Calculated properties

r2SCAN predicts that tetragonal TiNbN$_{2}$ (I4$_{1}$/amd) has a density of 6.91 g/cm³, an energy above competing phases of 108 meV/atom, a cohesive energy of 6.71 eV/atom and a states at Fermi level of 0.44 per eV per atom.
r2SCAN+rVV10 predicts that triclinic C$_{20}$Sb$_{3}$O$_{2}$F$_{5}$ (P1) has a density of 3.05 g/cm³, an energy above competing phases of 40 meV/atom and a cohesive energy of 6.44 eV/atom.
r2SCAN predicts that rhombohedral Cs$_{3}$Sc$_{4}$S$_{8}$ (R$\bar{3}$m) has a volume of 27.0 Å³/atom.
PBE gives Sn2GeO6 (P42/mnm) a bulk modulus of 181 GPa.
r2SCAN+rVV10 gives hexagonal GdTh$_{2}$As$_{2}$Te (P6$_{3}$/mmc) (remark: the magnetic order is undecided) a largest atomic moment of 7.04 μB, a magnetisation of 0.00 T, a size of the spin polarisation at Fermi level of 0.0 % and a lead of parallel spins over the best other order of -3 meV per magnetic atom.
r2SCAN gives orthorhombic LiTaWO$_{6}$ (Ima2) a volume of 15.6 Å³/atom.
HSE06 gives cubic LiSr$_{4}$B$_{3}$N$_{6}$ (Im$\bar{3}$m) a calculated band gap of 3.21 eV.
r2SCAN predicts that NPbSc₂ (P6₃/mmc) has a volume of 17.5 Å³/atom.
r2SCAN predicts that tetragonal MnGaAlTe$_{4}$ (I$\bar{4}$) has a calculated least direct gap of 1.09 eV.
r2SCAN gives monoclinic AcThPS$_{3}$ (P2$_{1}$/m) a density of 6.88 g/cm³, an energy above competing phases of 70 meV/atom and a cohesive energy of 5.68 eV/atom.
r2SCAN gives β-Y$_{2}$NCl$_{3}$ a calculated band gap of 2.37 eV.
PBE gives tetragonal Ni$_{3}$PdS$_{4}$ (P4$_{2}$/m) a formation energy of -0.36 eV/atom.
r2SCAN+rVV10 gives orthorhombic RbNaHgCl$_{4}$ (Ama2) a net magnetic moment of 0.00 μB/atom.
HSE06 gives tetragonal BaCuSeF (P4/nmm) a calculated least direct gap of 2.61 eV, a density of 6.00 g/cm³ and an energy above competing phases of -22 meV/atom. Experimentally, BaCuSeF (P4/nmm) has a band gap of 3.0 eV (optical measurement).
DD-r2SCANH with spin-orbit coupling predicts that cubic CsInF$_{3}$ (Fm$\bar{3}$m) has an excess of the least direct gap over the band gap by DD-r2SCANH of 0.36 eV.
r2SCAN predicts that orthorhombic FeReO$_{4}$ (Immm) has a volume of 10.7 Å³/atom.
r2SCAN predicts that orthorhombic WPO$_{4}$ (Amm2) has a density of 7.02 g/cm³, an energy above competing phases of 221 meV/atom and a cohesive energy of 5.75 eV/atom.
r2SCAN predicts that Sr2CaIrO6 (P21/c) has a net magnetic moment of 0.00 μB/atom.
LDA gives tetragonal LiAl(SO$_{4}$)$_{2}$ (P$\bar{4}$) (compare: mixture) a volume in LDA of 14.05 Å³ per atom and a formation energy in LDA of -2.134 eV per atom.
r2SCAN gives α-SnTe a volume of 32.9 Å³/atom. In experiments on SnTe (Fm-3m), the volume is 31.55 Å³/atom (diffraction).
r2SCAN predicts that orthorhombic KMg$_{2}$InCl$_{6}$ (Pmn2$_{1}$) has a formation energy of -1.94 eV/atom.
r2SCAN predicts that cubic LiY$_{2}$Tl (Fm$\bar{3}$m) has a formation energy of -0.30 eV/atom.
r2SCAN gives RbCuC2 (P42/mmc) a volume of 24.9 Å³/atom. When it is measured, the volume is 25.13 Å³/atom (diffraction).
r2SCAN predicts that K2AlF5·H2O (Cmcm) has a density of 2.68 g/cm³, an energy above competing phases of -1 meV/atom and a cohesive energy of 4.42 eV/atom.
PBEsol+DMFT at 600 K predicts that trigonal Na$_{2}$Co$_{3}$Sb$_{2}$O$_{7}$ (P3) (double counting: following, kelvin: 600) has a magnetic ions' share of the states at the poorer edge of the gap by DMFT, taken as 0 if there is no gap or a wide band sets it of 4 % and a mean lasting moment of the Co atoms by DMFT of 2.8 μB.
r2SCAN gives hexagonal TlPaF$_{6}$ (P6$_{3}$/mmc) a density of 3.92 g/cm³, an energy above competing phases of 38 meV/atom and a cohesive energy of 5.23 eV/atom.
r2SCAN gives monoclinic CsIn$_{4}$S$_{5}$ (C2/m) a formation energy of -0.83 eV/atom.
r2SCAN gives LiYSn (P-62m) a net magnetic moment of 0.00 μB/atom.
r2SCAN+U gives triclinic Li$_{2}$CoSiO$_{4}$ (P1) a lead of parallel spins over the best other order of -4.5 meV per magnetic atom.
r2SCAN predicts that TiZn3Ga2 (P4/nmm) has a net magnetic moment of 0.00 μB/atom.
r2SCAN+rVV10 predicts that tetragonal Cs$_{2}$LiBr$_{3}$ (I$\bar{4}$m2) has a volume of 33.9 Å³/atom.
r2SCAN+U gives monoclinic CoF$_{3}$ (C2/m) a formation energy of -2.10 eV/atom. As measured, CoF3 (R-3c) has a formation enthalpy of -185 kcal/mol, or -2.01 eV/atom (298 K).